DFT results

AlSiSb in P3m1 / HSE / ρ: 3.748 g/cm3 / average nearest-neighbor distance ⟨dNN⟩: 2.541 Å / unit-cell parameter a: 4.173 Å / c lattice constant: 10.39 Å / average distance from Sb to its 4 nearest neighbors: 2.612 Å
ordered Sr0.5Ca0.5NbO3 in P4/mmm, 1/1 superlattice / r²SCAN / ρ: 5.243 g/cm3 / average nearest-neighbor distance ⟨dNN⟩: 2.168 Å / unit-cell parameter a: 4.018 Å / c lattice constant: 8.034 Å / average distance from Sr to its 12 nearest neighbors: 2.857 Å / average distance from Ca to its 12 nearest neighbors: 2.825 Å
Sc4RuCuAgGa in R3m, 1/1 superlattice / r²SCAN / ρ: 6.014 g/cm3 / average nearest-neighbor distance ⟨dNN⟩: 2.784 Å / unit-cell parameter a: 4.665 Å / c lattice constant: 22.94 Å / average distance from Cu to its 14 nearest neighbors: 3.035 Å / average distance from Ag to its 14 nearest neighbors: 3.069 Å
PdPbSe in Pca21 / r²SCAN / ρ: 9.690 g/cm3 / average nearest-neighbor distance ⟨dNN⟩: 2.627 Å / unit-cell parameter a: 6.499 Å / cell parameter along the b axis: 6.344 Å / c lattice constant: 6.527 Å / average distance from Se to its 4 nearest neighbors: 2.643 Å
Eu2HFCl2 in P21/m, 2 + 2 superlattice / GGA-PBEsol / ρ: 6.086 g/cm3 / average nearest-neighbor distance ⟨dNN⟩: 2.593 Å / unit-cell parameter a: 6.836 Å / cell parameter along the b axis: 3.970 Å / c lattice constant: 7.940 Å / angle β between the conventional lattice vectors a and c: 90.12 degrees
Fe4Pt6CoNi in P4/mmm, 1/1 superlattice / r²SCAN / ρ: 15.29 g/cm3 / average nearest-neighbor distance ⟨dNN⟩: 2.664 Å / unit-cell parameter a: 2.715 Å / c lattice constant: 22.27 Å / average distance from Ni to its 12 nearest neighbors: 2.664 Å / average distance from Co to its 12 nearest neighbors: 2.678 Å
ordered Cd0.5Hg0.5Te in P3m1, 2/2 superlattice / r²SCAN / ρ: 6.654 g/cm3 / average nearest-neighbor distance ⟨dNN⟩: 2.843 Å / unit-cell parameter a: 4.639 Å / c lattice constant: 15.22 Å / average distance from Cd to its 4 nearest neighbors: 2.843 Å / average distance from Hg to its 4 nearest neighbors: 2.847 Å
TaAu3Zn2 in P4/mmm / r²SCAN / ρ: 15.38 g/cm3 / average nearest-neighbor distance ⟨dNN⟩: 2.771 Å / unit-cell parameter a: 2.977 Å / c lattice constant: 11.00 Å / average distance from Ta to its 12 nearest neighbors: 2.907 Å
IrGe in Pnma / r²SCAN / ρ: 14.04 g/cm3 / average nearest-neighbor distance ⟨dNN⟩: 2.484 Å / unit-cell parameter a: 5.580 Å / cell parameter along the b axis: 3.566 Å / c lattice constant: 6.296 Å / average distance from Ir to its 10 nearest neighbors: 2.725 Å [measured: a = 5.6, b = 3.494, c = 6.287 Å (295 K, powder X-ray diffraction, on the paper's own axes)]
Sr3Pb3Sn2O2 in R-3m, 1/1 superlattice / r²SCAN / ρ: 7.239 g/cm3 / average nearest-neighbor distance ⟨dNN⟩: 2.739 Å / unit-cell parameter a: 7.238 Å / c lattice constant: 17.50 Å / average distance from Sr to its 2 nearest neighbors: 2.453 Å / average distance from Pb to its 2 nearest neighbors: 2.651 Å
ordered PtTe0.5Se0.5S in P3m1, 1/1 superlattice / r²SCAN+D3(BJ) / ρ: 9.066 g/cm3 / average nearest-neighbor distance ⟨dNN⟩: 2.489 Å / unit-cell parameter a: 3.732 Å / c lattice constant: 10.03 Å / average distance from Se to its 3 nearest neighbors: 2.507 Å / average distance from Te to its 3 nearest neighbors: 2.603 Å
W4RuRhAg2 in Pmma, 2/2 superlattice / r²SCAN / ρ: 15.61 g/cm3 / average nearest-neighbor distance ⟨dNN⟩: 2.714 Å / unit-cell parameter a: 5.477 Å / cell parameter along the b axis: 4.094 Å / c lattice constant: 10.96 Å / average distance from Ru to its 12 nearest neighbors: 2.786 Å
TbYCuInC in Pmm2, 2/2 superlattice / GGA-PBEsol / ρ: 7.658 g/cm3 / average nearest-neighbor distance ⟨dNN⟩: 2.389 Å / unit-cell parameter a: 3.870 Å / cell parameter along the b axis: 4.958 Å / c lattice constant: 9.905 Å / average distance from Y to its 2 nearest neighbors: 2.505 Å
cubic perovskite sodium niobate / HSE / ρ: 4.484 g/cm3 / average nearest-neighbor distance ⟨dNN⟩: 2.128 Å / unit-cell parameter a: 3.930 Å / average distance from Na to its 12 nearest neighbors: 2.779 Å [measured: a = 3.94 Å (diffraction); NaNbO3 (perovskite type): density = 4.556 g/cm³ (X-ray cell volume)]
PbSnTeSe in Pm, 1 + 1 superlattice / HSE / ρ: 6.807 g/cm3 / average nearest-neighbor distance ⟨dNN⟩: 2.909 Å / unit-cell parameter a: 7.459 Å / cell parameter along the b axis: 4.331 Å / c lattice constant: 8.389 Å / angle β between the conventional lattice vectors a and c: 106.5 degrees
ordered Fe2TiSi0.5Ge0.5 in P4/mmm, 3/3 superlattice / HSE / ρ: 7.659 g/cm3 / average nearest-neighbor distance ⟨dNN⟩: 2.450 Å / unit-cell parameter a: 4.006 Å / c lattice constant: 17.02 Å / average distance from Ge to its 8 nearest neighbors: 2.466 Å / average distance from Si to its 8 nearest neighbors: 2.442 Å
ordered Cs1.5Rb0.5KAs in P3m1 / HSE / ρ: 3.351 g/cm3 / average nearest-neighbor distance ⟨dNN⟩: 3.610 Å / unit-cell parameter a: 5.961 Å / c lattice constant: 11.47 Å / average distance from As to its 11 nearest neighbors: 3.780 Å
ScInNb2O8 in P2, 1/1 superlattice / HSE / ρ: 5.541 g/cm3 / average nearest-neighbor distance ⟨dNN⟩: 1.990 Å / unit-cell parameter a: 4.755 Å / cell parameter along the b axis: 5.789 Å / c lattice constant: 5.156 Å / angle β between the conventional lattice vectors a and c: 90.23 degrees
V3Mo3Si2 in R-3, 2/2 superlattice / r²SCAN / ρ: 7.563 g/cm3 / average nearest-neighbor distance ⟨dNN⟩: 2.427 Å / unit-cell parameter a: 6.760 Å / c lattice constant: 16.54 Å / average distance from Mo to its 14 nearest neighbors: 2.789 Å / average distance from V to its 14 nearest neighbors: 2.764 Å
CaMgPN3 in Cm, 1/1 superlattice / r²SCAN / ρ: 3.074 g/cm3 / average nearest-neighbor distance ⟨dNN⟩: 1.837 Å / unit-cell parameter a: 5.963 Å / cell parameter along the b axis: 10.32 Å / c lattice constant: 4.824 Å / angle β between the conventional lattice vectors a and c: 90.17 degrees
SrCaMgGa7 in Pmm2, 1 + 1 superlattice / r²SCAN / ρ: 5.115 g/cm3 / average nearest-neighbor distance ⟨dNN⟩: 2.710 Å / unit-cell parameter a: 4.322 Å / cell parameter along the b axis: 4.366 Å / c lattice constant: 11.01 Å / average distance from Sr to its 16 nearest neighbors: 3.425 Å
TaWRu4In2 in P-3m1, 3/3 superlattice / r²SCAN / ρ: 13.23 g/cm3 / average nearest-neighbor distance ⟨dNN⟩: 2.712 Å / unit-cell parameter a: 4.461 Å / c lattice constant: 21.82 Å / average distance from Ta to its 8 nearest neighbors: 2.739 Å / average distance from W to its 8 nearest neighbors: 2.722 Å
AgIn3SbAsSe2 in Pmm2, 1 + 1 superlattice / r²SCAN / ρ: 5.591 g/cm3 / average nearest-neighbor distance ⟨dNN⟩: 2.673 Å / unit-cell parameter a: 4.398 Å / cell parameter along the b axis: 4.399 Å / c lattice constant: 12.39 Å / average distance from Sb to its 4 nearest neighbors: 2.790 Å
ordered SnSe0.5S0.5 in P-1, 4/4 superlattice / r²SCAN+rVV10 / ρ: 5.651 g/cm3 / average nearest-neighbor distance ⟨dNN⟩: 2.683 Å / unit-cell parameter a: 4.333 Å / cell parameter along the b axis: 6.085 Å / c lattice constant: 16.38 Å / average distance from S to its 5 nearest neighbors: 2.905 Å